Computed values

Task: estimate the rVV10 result for CrGeO₃ in Pmma, #51 (spins ferromagnetic).
Answer: magnetic moment 0.75 μB per atom

Q: What does r2SCAN+rVV10 give for Mg5CrNi2O8 in P4/mmm?
A: The formation energy is -2.42 eV per atom.

Q: What does DFT-PBEsol give for P₂SiZr₆ in P-62m, #189?
A: The density of states within about 0.2 eV of the Fermi level is 0.335 states/eV per atom.

Q: What does hybrid DFT (HSE06) give for CuH₄Sr in I4/mcm, #140?
A: The calculated band gap is 0.00 eV.

Task: estimate the hybrid DFT (HSE06) result for NbMoC2 in P-6m2.
Answer: bulk modulus 338 GPa

Task: estimate the DFT-PBEsol result for CoIrLaO₆ in P312, #149 (at 8 GPa).
Answer: lattice constant a 5.000 Å, lattice constant c 4.955 Å, density 7.523 g/cm³, mean distance to the nearest neighbour 1.913 Å, shortest distance from Ir to its first shell of neighbours 1.930 Å and longest distance from Ir to its first shell of neighbours 1.930 Å

Task: estimate the PBEsol+U+SOC result for AgGdOSe in P4/nmm, #129.
Answer: electron effective mass 0.18 electron masses

Task: estimate the DFT-PBEsol result for ordered IrSbSe₀.₂₅S₀.₇₅ in R3, #146.
Answer: volume 18.6 Å³ per atom

Task: estimate the PET-OMAD-S (machine-learned potential) result for ordered Cd₀.₃₇₅Zn₀.₆₂₅S₀.₇₅Te₀.₂₅ in P3m1, #156.
Answer: bulk modulus 60 GPa

Q: What does MACE-MPA-0 (machine-learned potential) give for Ir₂O₆Sr in P-31m, #162?
A: The shear modulus (Hill average) is 29.95 GPa, the Young's modulus (Hill average) is 80.17 GPa, the elastic constant C11 is 168.8 GPa, the elastic constant C12 is 101.2 GPa, the elastic constant C13 is 51.43 GPa and the elastic constant C33 is 81.52 GPa.

Task: estimate the PBEsol+SOC result for GdRu2GeSi in I4mm.
Answer: calculated band gap 0.00 eV

Task: estimate the PET-OMat-S (machine-learned potential) result for Heusler Co₂MnSi (+1.6% biaxial strain in the (001) plane, other dimensions held).
Answer: energy relative to the unstrained cell 7.877 meV/atom and mean in-plane stress, positive in tension 6.816 GPa

Q: What does DFT (LDA) give for Lu₂S₂Te in P-3m1, #164?
A: The formation energy is -1.84 eV per atom.

Q: What does hybrid DFT (HSE06) give for F₄GaH₂K₃ in C2/m, #12?
A: The calculated band gap is 7.14 eV.

Q: What does DFT-PBEsol give for Fe₂MnNi₇Pd₂ in Pmm2, #25 (-3% biaxial strain in the (001) plane)?
A: The volume is 11.2 Å³ per atom.

Q: What does DFT (r2SCAN) give for Ta5Rh in Cmmm (+2% uniaxial strain along [100])?
A: The lattice constant a is 3.342 Å, the lattice constant b is 13.56 Å, the lattice constant c is 4.569 Å, the density is 16.16 g/cm³, the mean distance to the nearest neighbour is 2.790 Å and the shortest distance from Ta to its first shell of neighbours is 2.770 Å.

Task: estimate the DFT-PBEsol result for CuHfPb in Pnma, #62.
Answer: volume 18.9 Å³ per atom

Q: What does DFT-PBEsol give for MnNiRhTa in I-4m2, #119?
A: The lattice constant a is 3.734 Å, the lattice constant c is 7.551 Å, the density is 12.54 g/cm³, the mean distance to the nearest neighbour is 2.640 Å, the shortest distance from Rh to its first shell of neighbours is 2.640 Å and the longest distance from Rh to its first shell of neighbours is 2.655 Å.

Task: estimate the r2SCAN0 result for AlGeTaO6 in P42nm (+3% uniaxial strain along [001], other dimensions held).
Answer: calculated band gap 4.68 eV

Q: What does r2SCAN+rVV10 give for Zn2HgP6F6 in C2/m?
A: The electron effective mass is 0.33 electron masses.

Task: estimate the DFT-PBEsol result for Ba₄I₂STe in P-1, #2.
Answer: density of states within about 0.4 eV of the Fermi level 0.432 states/eV per atom and energy relative to the P2/m order 19.54 meV/atom

Q: What does r2SCAN+D3(BJ) give for C₄H₁₂Br₆O₄Ta₂ in P-1, #2 (-4.5% biaxial strain in the (001) plane)?
A: The volume is 13.7 Å³ per atom.
In the lab, unstrained C4H12Br6O4Ta2 (P-1) shows a volume of 14.38 Å³/atom (100 K, diffraction).

Task: estimate the r2SCANh result for beta-B₄CoO₇ (spins alternating (001) planes).
Answer: calculated band gap 3.94 eV

Task: estimate the Stillinger-Weber (force field) result for ordered Hg₀.₂Zn₀.₄Cd₀.₄S₀.₂Te₀.₈ in P1, #1.
Answer: volume 29.5 Å³ per atom